## Zr4WC4 (I4/m)
GGA-PBEsol results
mean atomic volume: 13.3 Å³/atom

## nickel cobalt gallium oxide (Ni₂CoGaO₆) (R3), +3% equibiaxial strain in (0001)
GGA-PBEsol results
largest on-site spin moment: 1.106 Bohr magnetons
energy difference ΔE with respect to the unstrained lattice: 18.52 meV/atom
average in-plane stress (tensile positive): 11.07 GPa

## ZnPbSSe (R3m)
PET-OMAD-S (machine-learned potential) results
remark: doubtful: the cell is unstable against strain in DFT
incompressibility: 66 GPa

## Zr2CoNiSb2 (P-4m2)
r2SCAN+rVV10 results
mean atomic volume: 18.6 Å³/atom

## NbIr intermetallic (P4/mmm), uniaxial [001] strain of +1%
DFT-LDA results
mean atomic volume: 15.4 Å³/atom
observed: unstrained NbIr (P4/mmm): volume = 15.68 Å³/atom (diffraction)

## uranium rhenium boride (UReB₃) (P6₃/mmc), +1.2% equibiaxial strain in (0001)
r²SCAN results
strain perpendicular to the (0001) plane: -0.575 %

## scheelite-type CaMoO4 (I41/a), +6.75% shear strain between [110] and [001]
ωB97X results
calculated band gap: 10.19 eV
observed: unstrained CaMoO4 (I41/a): band gap = 4.76 eV (single crystal, optical absorption edge)

## MgIn2SiN4 (I-42m)
GGA-PBEsol results
Debye temperature ΘD from the average sound velocity: 518.5 K